Computed values

With r²SCAN+D3(BJ)-ATM, we obtain for BaBeSiO4 [Cm] a theoretical Eg of 5.21 eV. Calculations on D022-type Ni3Al with PET-OMat-S (machine-learned potential) yield an E_f of -0.41 eV atom⁻¹. Measurements on Ni3Al (Pm-3m) find a formation enthalpy of -160 kJ/mol (give or take 0.017, at room temperature, by solution calorimetry). With PBEsol, we obtain for FrAlS2 [C2/c] (cell parameters taken from FrGaS2) (remark: without LO-TO splitting) a maximum zone-center phonon frequency (no LO-TO splitting) of 503 cm^-1. Calculations on BaCuTe2 [I-4m2] with r²SCAN yield an E_f of -1.00 eV atom⁻¹. With r²SCAN, we obtain for MgInGaO4 [R3m] (biaxially strained by -1% in the (0001) plane) a lattice parameter a of 3.309 Å, a c-axis lattice parameter of 25.53 Å, a mass per unit volume of 5.615 g cm⁻³, an avg. NN distance rNN of 1.980 Å, a minimum first-shell distance around O of 1.912 Å and a longest center-to-vertex distance in the O coordination polyhedron of 2.183 Å. With HSE06, we obtain for Si3C [P-3m1] (under uniaxial strain of +1% in the [11-20] direction) a density of states within about 0.2 eV of the Fermi energy of 0.119 states/eV per atom, an energy relative to the unstrained structure of 0.656 meV atom⁻¹ and a tension-positive uniaxial stress of 1.560 GPa. With r²SCAN, we obtain for Ta3NbCo4Ge4 [P-43m] (uniaxial strain ∥ [110]: +1%, transverse dimensions constant) a minimum optical phonon frequency ω_min at the Γ point (imaginary modes negative) of 118.7 cm^-1. With HSE06, we obtain for RbAlCl6 [P1] a theoretical Eg of 4.29 eV. Calculations on YbNi4Zn [F-43m] (cell parameters taken from YbNi4Au) with MACE-MPA-0 (machine-learned potential) yield a minimum optical phonon frequency ω_min at the Γ point (imaginary modes negative) of 99.07 cm^-1. Calculations on TaNb5C3 [R3] with PBEsol yield a minimum optical phonon frequency ω_min at the Γ point (imaginary modes negative) of 147.9 cm^-1, a ρph(300 K) in the ab plane of 34.19 micro-ohm cm, a phonon-induced electrical resistivity in the c direction at room temperature of 30.44 micro-ohm cm, an electron-phonon coupling constant λ of 0.329 and an electron mean free path at room temperature of 8.396 nm. Calculations on ScGa2 [P6/mmm] with r²SCAN yield a mass per unit volume of 5.822 g cm⁻³, an avg. NN distance rNN of 2.629 Å, a lattice parameter a of 4.255 Å, a c-axis lattice parameter of 3.354 Å and a ⟨dNN⟩ (Ga site, 3-fold coordination) of 2.457 Å. Calculations on MnCoTe [F-43m] (-3% uniaxial strain along [111]) with PET-OMat-S (machine-learned potential) (remark: without LO-TO splitting) yield a maximum zone-center phonon frequency (no LO-TO splitting) of 249 cm^-1. With PBEsol, we obtain for La2OsPd [Amm2] (remark: doubtful: it relaxed to a cell whose proportions differ from the given one's by over 8%) a resistivity ρ at 300 K of 138.4 micro-ohm cm. With r²SCAN, we obtain for RbIBr2 [R-3m] an electron effective mass of 0.89 m0. With rVV10, we obtain for GeTiS2Se2 [P3m1] a volume per atom of 21.7 Å3/atom. With PBEsol, we obtain for MgZnCdHgSe4 [I-4] a volume per atom of 26.2 Å3/atom. Calculations on MgGa2S4 [P-42m] with SOGGA yield an E_f of -0.87 eV atom⁻¹. Calculations on PbSi3CGe3 [Amm2] (biaxially strained by +0.75% in the (010) plane) with r²SCAN (remark: without LO-TO splitting) yield a maximum zone-center phonon frequency (no LO-TO splitting) of 607 cm^-1. With AM05, we obtain for Ba3CaSbTe2Cl [Immm] an E_f of -1.61 eV atom⁻¹. Calculations on MgCuAl [Imma] (external pressure of 15 GPa) with r²SCAN yield a density of states within about 0.2 eV of the Fermi energy of 0.186 states/eV per atom. With evGW0@r²SCAN, we obtain for CdHgZn2S4 [Cm] (under uniaxial strain of -1.5% in the [010] direction) a theoretical Eg^dir of 2.141 eV. With WC, we obtain for Hf2Mo [Cmcm] (+1% uniaxial strain along [010]) a density of states within about 0.2 eV of the Fermi energy of 1.151 states/eV per atom. Calculations on HfTiTa6Si4 [Amm2] with PBEsol yield an E_f of -0.65 eV atom⁻¹. Calculations on MgZr3 [P-6m2] with MS-PBEl yield an E_f of 0.05 eV atom⁻¹. Calculations on ZrSi2 [P6_422] (cell parameters taken from TaSi2) with r²SCAN yield a ρph(300 K) in the ab plane of 20.18 micro-ohm cm, a phonon-induced electrical resistivity in the c direction at room temperature of 33.72 micro-ohm cm, an electron-phonon coupling constant λ of 0.567 and an electron mean free path at room temperature of 5.948 nm. As measured, unstrained ZrSi2 (Cmcm) has a resistivity of 35 μΩ cm. As measured, unstrained ZrSi2 (phase not stated) has a resistivity of 35 μΩ cm (single crystal, high-purity bulk). With r²SCAN, we obtain for YCuSnSe2S [Cc] (+2.4% biaxial strain in the (100) plane) an energy relative to the unstrained structure of 7.473 meV atom⁻¹ and a mean in-plane stress (negative in compression) of 1.990 GPa. With rVV10, we obtain for TaAl2 [P6222] (at 10 GPa) a density of states within about 0.2 eV of the Fermi energy of 0.670 states/eV per atom. With r²SCAN, we obtain for bridgmanite (MgSiO3) [Pnma] a minimum optical phonon frequency ω_min at the Γ point (imaginary modes negative) of 180.5 cm^-1, a mean high-frequency relative permittivity of 3.183 and a n∞ (orientational average) of 1.784. As measured, it has a refractive index of 1.738 (orthorhombic perovskite, single crystal, at 589 nm, greatest principal value). As measured, MgSiO3 (Pbca) has an electronic permittivity of 2.69 (along b, 60 K, polarised infrared reflectance). Calculations on Ca2AuP [R3m] with optB88-vdW yield a minimum optical phonon frequency ω_min at the Γ point (imaginary modes negative) of 74.78 cm^-1. With r²SCAN, we obtain for Sr2CaF6 [Immm] a volume per atom of 15.2 Å3/atom. Calculations on LaAu2B2C [I4/mmm] with vdW-DF3-opt1 yield a density of states within about 0.2 eV of the Fermi energy of 0.284 states/eV per atom. Calculations on RuNiAgAl2 [I4mm] (under biaxial strain of +2.25% in the (001) plane, other dimensions fixed) with PBEsol yield a resistivity ρ at 300 K of 12.6 micro-ohm cm.